formula & space group & case & theory & result & experimental value \\
\hline
zinc-blende BP & - & +2.4% biaxial strain parallel to (110) & MACE-MPA-0 (machine-learned potential) & volume 12.1 Å³/atom & unstrained BP (F-43m): volume 11.77 Å³/atom (diffraction) \\
layered hexagonal AlN & #194 & +1.5% biaxial strain parallel to (10-10) & r²SCAN & energy relative to the unstrained cell 4.519 meV/atom; mean in-plane stress, positive in tension 4.893 GPa & - \\